When ZnSiN2 [I-42d] is calculated with HSE06, the calculated smallest valence-to-conduction band separation at the same k-point is 4.76 eV.
When PdSeO3 [No. 11] is calculated with HSE06, the calculated smallest valence-to-conduction band separation at the same k-point is 3.14 eV and the bandgap calculated with spin–orbit coupling (SOC) is 2.70 eV. In the lab, PdSeO3 (P21/m) shows an optical gap of 2.71 eV (nanostructure, 2 layers, UV-vis absorption).
We ran HSE06 on Cs2Au2Sn [No. 141] and found that its calculated smallest valence-to-conduction band separation at the same k-point is 0.94 eV and its bandgap calculated with spin–orbit coupling (SOC) is 0.82 eV.
When In2SbSe5 [No. 12] (spin-unpolarized) is calculated with r2SCAN+rVV10, the calculated smallest valence-to-conduction band separation at the same k-point is 0.68 eV.
We ran HSE06 on Li2GeIrO6 [Pnn2] and found that its calculated smallest valence-to-conduction band separation at the same k-point is 1.96 eV, its theoretical density is 6.35 g/cm³ and its decomposition energy (negative if stable) is 102 meV per atom.
We ran HSE06 on Cs3NaRu2O8 [No. 164] and found that its calculated smallest valence-to-conduction band separation at the same k-point is 2.64 eV.
When SrPb3Fe4O4(BO3)4 [No. 6] is calculated with r2SCAN+U+rVV10, the calculated smallest valence-to-conduction band separation at the same k-point is 2.42 eV.
We ran r2SCAN on AlRuO3 [No. 12] and found that its calculated smallest valence-to-conduction band separation at the same k-point is 0.75 eV.
When Ca2UO5 [No. 14] is calculated with r2SCAN, the calculated smallest valence-to-conduction band separation at the same k-point is 2.42 eV.
When Ca5Nb3O12 [P-1] is calculated with r2SCAN, the calculated smallest valence-to-conduction band separation at the same k-point is 0.41 eV and the bandgap calculated with spin–orbit coupling (SOC) is 0.25 eV.
When BiCuNi2O6 [No. 146] is calculated with r2SCAN+U+rVV10, the calculated smallest valence-to-conduction band separation at the same k-point is 0.84 eV.
We ran r2SCAN+rVV10 on Sc2ZrTe5 [P1] (no spin) and found that its calculated smallest valence-to-conduction band separation at the same k-point is 0.54 eV.
We ran r2SCANh on TaNb2N5 [No. 12] and found that its calculated smallest valence-to-conduction band separation at the same k-point is 2.35 eV, its bandgap calculated with spin–orbit coupling (SOC) is 2.22 eV, its theoretical density is 7.03 g/cm³ and its decomposition energy (negative if stable) is 83 meV per atom.
When SiI3 [No. 148] is calculated with HSE06, the calculated smallest valence-to-conduction band separation at the same k-point is 3.92 eV.
When Sr2AlAsO6 [No. 225] is calculated with HSE06, the calculated smallest valence-to-conduction band separation at the same k-point is 3.26 eV and the bandgap calculated with spin–orbit coupling (SOC) is 3.26 eV.
We ran HSE06 on CsTiF5 [No. 62] and found that its calculated smallest valence-to-conduction band separation at the same k-point is 6.61 eV.
We ran HSE06 on Ca2SiO4 [Fd-3m] and found that its calculated smallest valence-to-conduction band separation at the same k-point is 4.43 eV.
When Sr2RhO5 [P212121] is calculated with HSE06, the calculated smallest valence-to-conduction band separation at the same k-point is 1.27 eV.
We ran r2SCAN on BeSiN2 [Cm] and found that its calculated smallest valence-to-conduction band separation at the same k-point is 5.43 eV.
We ran HSE06 on V6SiO8 [No. 186] and found that its calculated smallest valence-to-conduction band separation at the same k-point is 2.77 eV, its theoretical density is 5.13 g/cm³ and its decomposition energy (negative if stable) is 99 meV per atom.
When NiSc3O6 [No. 148] is calculated with HSE06, the calculated smallest valence-to-conduction band separation at the same k-point is 2.56 eV and the theoretical density is 4.29 g/cm³.
When Pa2HfO7 [No. 166] is calculated with HSE06, the calculated smallest valence-to-conduction band separation at the same k-point is 4.66 eV.
We ran r2SCAN+rVV10 on Sc(AsF6)F2 [Pnma] and found that its calculated smallest valence-to-conduction band separation at the same k-point is 5.80 eV.
When CaAg2HfO4 [No. 60] is calculated with r2SCAN, the calculated smallest valence-to-conduction band separation at the same k-point is 2.53 eV.